First-principles data

compound & space group & system & functional & remark & result & measured \\
\hline
germanium selenide (GeSe) & Cmcm & - & r2SCAN+D4 & - & net magnetic moment 0.0 μB per atom & - \\
PtBe2 & I4/mmm & (001) surface & r2SCAN meta-GGA & - & work function 3.5 eV & - \\
lutetium indium nitride LuInN₂ & R3̄m & - & HSE06 hybrid DFT & - & calculated least direct gap 2.88 eV & - \\
copper palladium oxide Cu₂Pd₃O₅ & P4₂/m & temperature: 300 & Boltzmann equation in r2SCAN+U & without scattering by spins & mean lattice thermal conductivity in r2SCAN+U at 300 K 47.9 W/(m K); lattice thermal conductivity in its worst direction at 300 K by the Boltzmann equation in r2SCAN+U 46.33 W/(m K); ratio of the best direction's lattice thermal conductivity to the worst's at 300 K by the Boltzmann equation in r2SCAN+U 1.05 & - \\
bismuth ferrite (BiFeO₃) & Pna2₁ & - & HSE06 hybrid DFT & - & calculated band gap 3.2 eV & - \\
aluminum arsenate (AlAsO₄) & I4₁md & - & r2SCAN meta-GGA & - & bulk modulus 233 GPa & AlAsO4 (low-quartz type, P3121): bulk modulus = 36 GPa (single crystal, single-crystal X-ray diffraction in diamond-anvil cell) \\
Sr₅Ge₂N₆ & C2/c & - & r2SCAN meta-GGA & - & net magnetic moment 0.0 μB per atom & - \\
intermetallic Li₃Cu₃Ag & P6̄m2 & - & r2SCAN meta-GGA & - & volume 14 Å³ per atom & - \\
CdSb2I2 & R-3m & temperature: 300 & r2SCAN+D4 & - & lattice thermal conductivity along c at 300 K by the Boltzmann equation in r2SCAN 0.30 W/(m K) & - \\
CoFe3Al8N12 & P3m1 & wavelength: 555, thickness: 200 & r2SCAN, for the best-conducting or the mean polarisation & above a zero of ε1 at 0.18 eV that is too damped to count & energy of the lowest plasmon for the best-conducting or the mean polarisation 21.89 eV & - \\
L12 Mn₃Sb & Pm3̄m & - & r2SCAN meta-GGA & - & density 7.31 g/cm³; energy above competing phases 57 meV/atom; cohesive energy 3.13 eV/atom; states at Fermi level 0.75 per eV per atom & - \\
Cd₂Sn₂As₃P & C2 & - & HSE06 hybrid DFT & - & calculated band gap 0.5 eV & - \\
Sn₂GeAs₂ & R3̄m & compare: mixture & LDA against the same mixture relaxed again & - & energy in LDA above the mixture of its competing phases 62 meV per atom & - \\
potassium copper sulfide KCuS₂ & Cmcm & - & r2SCAN meta-GGA & - & shear modulus 8 GPa; Young's modulus 21 GPa & - \\
divanadium carbide (V₂C) & P3̄m1 & - & r2SCAN meta-GGA & - & density 5.86 g/cm³; energy above competing phases 12 meV/atom; cohesive energy 6.21 eV/atom; states at Fermi level 0.35 per eV per atom & density = 5.75 g/cm³ (Mo2C type, x-ray) \\
TeSeO₄ & Ima2 & - & HSEsol & - & formation energy -0.9 eV per atom & - \\
terbium indium fluoride TbIn₃F₆ & R3 & - & r2SCAN meta-GGA & - & electronic permittivity by r2SCAN 3.60 & - \\
intermetallic DyLuIrAu & F4̄3m & - & r2SCAN meta-GGA & - & volume 21 Å³ per atom & - \\
AgMnGe₂O₆ & C2/c & temperature: 300 & Boltzmann equation in PET-OMat, on a structure that the potential relaxed and DFT didn't & - & mean lattice thermal conductivity at 300 K by the Boltzmann equation in a learned potential 2.04 W/(m K); lattice thermal conductivity in its best direction at 300 K by the Boltzmann equation in a learned potential 2.37 W/(m K); lattice thermal conductivity in its worst direction at 300 K by the Boltzmann equation in a learned potential 1.76 W/(m K); ratio of the best direction's lattice thermal conductivity to the worst's at 300 K by the Boltzmann equation in a learned potential 1.35; mean lattice thermal conductivity with one isotope of each element at 300 K by the Boltzmann equation in a learned potential 2.05 W/(m K); mean width of the phonons, as a share of their frequency, at 300 K by the Boltzmann equation in a learned potential 3.86 % & - \\
lithium niobium nitride LiNbN₂ & I4̄2d & - & r2SCAN meta-GGA & - & density 4.05 g/cm³; cohesive energy 5.45 eV/atom & - \\
scandium hafnium oxide Sc₄Hf₃O₁₂ & P1̄ & - & r2SCAN meta-GGA & - & formation energy -3.8 eV per atom & - \\
BaCu₂SnTe₂Se₂ & P3₁21 & temperature: 300 & derived from AMSET without the carriers' screening of phonons (r2SCAN's bands fitted to HSE06's, with spin-orbit coupling), and from the phonons' Boltzmann equation (r2SCAN+rVV10) & - & peak figure of merit with electrons at 600 K for the lattice scaled from 300 K 0.95 & - \\
hafnium titanium nitride Hf₂Ti₂N₅ & Cmcm & - & r2SCAN meta-GGA & - & calculated band gap 0.0 eV & - \\
magnesium vanadium oxide Mg₄VO₅ & R3̄m & temperature: 300 & r2SCAN+U & without scattering by spins & lattice thermal conductivity in its best direction at 300 K by the Boltzmann equation in r2SCAN+U 31.20 W/(m K); mean lattice thermal conductivity with one isotope of each element at 300 K by the Boltzmann equation in r2SCAN+U 29.84 W/(m K); lattice thermal conductivity along a at 300 K by the Boltzmann equation in r2SCAN+U 31.20 W/(m K); lattice thermal conductivity along b at 300 K by the Boltzmann equation in r2SCAN+U 31.20 W/(m K); lattice thermal conductivity along c at 300 K by the Boltzmann equation in r2SCAN+U 19.62 W/(m K) & - \\